Formula  Symmetry  System  Method  E_vac − E_CBM [eV]  measured
CuTaS3 (001) surface  Pnma  thickness t = 5.8 Å  HSE  4.80  -
B3 AlSb (110) surface  -  thickness t = 13.1 Å  GGA-PBEsol  4.28  electron affinity 3.6 eV ((110) face, photoelectric threshold minus the band gap)